* shandite-type Ni3Sn2S2 (R-3m): SevenNet-l3i5 (machine-learned potential) volume 17 Å³/atom; vs observed: volume = 16.19 Å³/atom (diffraction)
* Au3In (100) (Pmmn, #59), film thickness 9.4 Å: DFT-PBEsol work function 4.9 eV
* CeIr2Si2 (100) (I4/mmm, #139), film thickness 8.1 Å: DFT-PBEsol (remark: doubtful) density of states within about 0.2 eV of the Fermi level 1.261 states/eV per atom
* Ba2NbZrO6 (P4/mmm, #123): DFT-PBEsol lattice constant a 4.135 Å, lattice constant c 8.282 Å
* YCuZnP2 (P3m1), neutral P vacancy (next to 1 Cu and 3 Zn), 30-atom cell, from the pure elements: MACE-MPA-0 (machine-learned potential) defect formation energy 2.4 eV
* InGaPAs (010) (Cm, #8), film thickness 4.1 Å: PBE+D3 (remark: doubtful: it includes the strain energy of another functional's geometry) surface energy 0.5 J/m2
* Sn2PbSi (010) (P2_1/m, #11), film thickness 4.4 Å: PET-MAD-S 1.6 (machine-learned potential) surface energy 0.5 J/m2
* CaI2 (Pnnm), (001) surface, 9.1 Å film: DFT-PBEsol surface energy 0.3 J/m2
* beta-HgS (110) (F-43m, #216), film thickness 12.5 Å: HSE03 ionization energy 5.9 eV; vs observed: HgS (phase not stated): ionisation energy = 5.9 eV (photoelectric threshold)
* ThPd (Pnma), (001) surface, 14.5 Å film: DFT-PBEsol surface energy 1.6 J/m2
* SnGeSi4 (010) (Imm2, #44), H-terminated 4.0 Å slab: PET-OMat-S (machine-learned potential) surface energy relative to the bulk and H2 molecules 0.127 J/m²
* zinc-blende BP (110) (F-43m, #216), film thickness 20.8 Å: DFT-PBEsol electron affinity 5.2 eV
* LaO (110) (Fm-3m, #225), film thickness 3.6 Å: DFT-PBE (remark: doubtful: it includes the strain energy of another functional's geometry) surface energy 1.2 J/m2
* CuPt-ordered In2AsSb (11-20) (R3m, #160), film thickness 8.9 Å: DFT-PBEsol electron affinity 4.0 eV
* HfTiC (11-20) (R3m, #160), film thickness 4.7 Å: DFT-PBEsol surface energy 3.0 J/m2
* Pd, (311)-oriented film, around 10 angstroms thick, outermost palladium swapped out for iron: DFT-PBEsol density of states within about 0.2 eV of the Fermi level 1.103 states/eV per atom, spin polarisation near the Fermi level -47.25 %, largest spin moment on one atom 3.227 μB
* 2H delafossite CuGaO2 (11-20), film thickness 7.6 Å: DFT-PBE calculated smallest direct gap 0.593 eV; vs observed: bulk CuGaO2 (Pna21): band gap = 1.47 eV (powder, diffuse reflectance absorption edge)
* Sb4Se3Te3 (P-1, #2): MACE-MPA-0+D3(BJ) (machine-learned potential) lowest optical phonon at the zone centre (negative if imaginary) 41.58 cm⁻¹
* W2Se3Te (Cm, #8), Ta_W (site 1 of 3), 1/8 substitution: rVV10 substitution energy -0.9 eV
* sulvanite-type Cu3TaS4 (P-43m), neutral Cu-on-Ta antisite, 32-atom cell, from the pure elements: DFT-PBE defect formation energy 4.8 eV
* Sn3CuO4 (P4mm, #99), Al_Cu, 1/4 substitution: DFT-r2SCAN (remark: doubtful: it includes the strain energy of another functional's geometry) substitution energy -4.1 eV
* cuprite-type Ag2O (Pn-3m, #224), neutral Va_Ag, 48-atom supercell, O-rich conditions: r²SCAN+D3(BJ)-ATM defect formation energy 0.8 eV
* TaNbSe2Te2 (P-6m2, #187): r²SCAN+rVV10 (remark: doubtful) density of states within about 0.4 eV of the Fermi level 0.760 states/eV per atom
* In2Ga2Te2SeS, atomically thin sheet: DFT-PBE mean in-plane Young's modulus of the sheet 49.51 N/m, energy of mixing from In4Te2SeS and Ga4Te2SeS as such sheets 8.210 meV/atom
* IrCo (R-3m, #166): DFT-PBE net moment 0.7 μB/atom
* orthorhombic MnCoSi (010), film thickness 7.2 Å: DFT-PBEsol surface energy 2.7 J/m2
* W3Se5S, atomically thin sheet: DFT-PBEsol (remark: doubtful) ionization energy 5.1 eV
* InGaSb2 (100) (Pmn2_1, #31), film thickness 8.9 Å: DFT-PBEsol mean distance to the nearest neighbour 2.677 Å, distance between the film's outermost nuclei 7.466 Å, shortest distance between two atoms 2.608 Å
* In4Te2SeS (Pm, #6), atomically thin sheet, 1-layer slab: HSE06@PBE (remark: doubtful) electron affinity 3.9 eV
* LiCuClBr (P3m1), (11-20) surface, 7.8 Å film: DFT-PBE electron affinity 2.8 eV
* Mg3Cd2Zn3Se8 (Cmm2, #35): DFT-PBEsol lattice constant a 8.269 Å, lattice constant b 8.271 Å, lattice constant c 11.77 Å
* SnSi4C5 (Cm, #8), neutral Va_Si (site 3 of 4), simulation box of 30 atoms: DFT-PBEsol largest spin moment on one atom 0.191 μB